TlSe-type thallium indium diselenide | r2SCAN0 | elastic constant C33 85.8 GPa | elastic constant C44 11.9 GPa | elastic constant C66 11.5 GPa; vs experiment: C33 83.54 GPa (single crystal, ultrasonic pulse-echo overlap), C44 11.88 GPa (single crystal, ultrasonic pulse-echo overlap), C66 11.24 GPa (single crystal, ultrasonic pulse-echo overlap)
K (Im-3m) | revPBE+D3 | elastic constant C33 4.7 GPa | elastic constant C44 3.1 GPa | elastic constant C66 3.1 GPa; vs experiment: C44 1.88 GPa (cubic, single crystal, 295 K)
MnP-type cobalt monophosphide | PBE+U | elastic constant C33 304 GPa | elastic constant C44 95.3 GPa | elastic constant C66 110 GPa
dwornikite (NiSO₄·H₂O) | LDA | elastic constant C33 116 GPa | elastic constant C44 42.0 GPa | elastic constant C66 27.4 GPa
312 MAX phase Ti₃GeC₂ | B3LYP | elastic constant C33 321 GPa | elastic constant C44 123 GPa | elastic constant C66 122 GPa
hexagonal close-packed osmium | PBE+D3 | elastic constant C33 872 GPa | elastic constant C44 271 GPa | elastic constant C66 272 GPa; vs experiment: C33 819.9 GPa (single crystal, 300 K), C44 259.2 GPa (single crystal, 300 K), C66 268 GPa (single crystal)
D03 triiron silicide | optB88-vdW | elastic constant C33 292 GPa | elastic constant C44 137 GPa | elastic constant C66 137 GPa; vs experiment: C44 135 GPa (single crystal, 293 K, ultrasonic)
CsCl-type TiCo | r2SCAN+D3 | elastic constant C33 287 GPa | elastic constant C44 94.0 GPa | elastic constant C66 94.0 GPa; vs experiment: C44 68 GPa (rectangular parallelepiped resonance)
α-strontium orthophosphate (R3̄m, rhombohedral) | r2SCAN+rVV10 | elastic constant C33 217 GPa | elastic constant C44 52.0 GPa | elastic constant C66 50.8 GPa
rock-salt chromium mononitride | r2SCAN+D4 | elastic constant C33 625 GPa | elastic constant C44 162 GPa | elastic constant C66 162 GPa
cubic ZrB₁₂ (zirconium dodecaboride) (Fm3̄m, cubic) | vdW-DF-cx | elastic constant C33 430 GPa | elastic constant C44 251 GPa | elastic constant C66 251 GPa; vs experiment: C44 265 GPa (low-temperature measurement)
hcp Tm (P63/mmc) | r2SCANh (remark: perhaps far from converged in the k-mesh) | elastic constant C33 106 GPa | elastic constant C44 36.4 GPa | elastic constant C66 33.4 GPa; vs experiment: C33 81.5 GPa (ultrasonic velocities at room temperature), C44 28.2 GPa (ultrasonic velocities at room temperature)
lithium calcium aluminum fluoride (LiCAF) | r2SCANh | elastic constant C33 114 GPa | elastic constant C44 54.4 GPa | elastic constant C66 39.8 GPa
L12 NbRh₃ | rev-vdW-DF2 | elastic constant C33 420 GPa | elastic constant C44 189 GPa | elastic constant C66 189 GPa
cubic BZO | LAK | elastic constant C33 304 GPa | elastic constant C44 91.8 GPa | elastic constant C66 91.8 GPa
scheelite-type BaMoO4 (I41/a) | PBE+D3 | elastic constant C33 82.6 GPa | elastic constant C44 27.6 GPa | elastic constant C66 32.4 GPa
orthorhombic BaSO₄ (barium sulfate) (Pnma, orthorhombic) | revTPSS | elastic constant C33 100 GPa | elastic constant C44 3.5 GPa | elastic constant C66 21.0 GPa
Ag (elemental silver) | r2SCAN+D3 | elastic constant C33 136 GPa | elastic constant C44 51.0 GPa | elastic constant C66 51.0 GPa; vs experiment: C44 46 GPa (cubic, single crystal, 298 K)
siderite (FeCO3) (R-3c) | PBEsol | elastic constant C33 135 GPa | elastic constant C44 42.8 GPa | elastic constant C66 65.0 GPa; vs experiment: C33 125 GPa (by Brillouin spectroscopy), C44 41 GPa (by Brillouin spectroscopy), C66 59 GPa (give or take 3, by Brillouin spectroscopy)
chalcopyrite AgGaS2 (I-42d) | r2SCANh | elastic constant C33 80.5 GPa | elastic constant C44 24.8 GPa | elastic constant C66 33.2 GPa; vs experiment: C33 75.8 GPa (tetragonal, single crystal, 298 K), C44 24.9 GPa (average of published measurements), C66 30.8 GPa (chalcopyrite, Brillouin scattering)
hexagonal Ba1 O9 Si3 Ti1 (P6̄c2, hexagonal) | MS2 | elastic constant C33 219 GPa | elastic constant C44 58.6 GPa | elastic constant C66 62.7 GPa
AlB2-type magnesium diboride (P6/mmm, hexagonal) | r2SCANh | elastic constant C33 283 GPa | elastic constant C44 79.6 GPa | elastic constant C66 190 GPa
ErPdBi (F-43m) | BLYP | elastic constant C33 106 GPa | elastic constant C44 33.7 GPa | elastic constant C66 33.7 GPa
1T-vanadium diselenide (P3̄m1, trigonal) | vdW-DF3-opt2 | elastic constant C33 45.6 GPa | elastic constant C44 19.0 GPa | elastic constant C66 54.9 GPa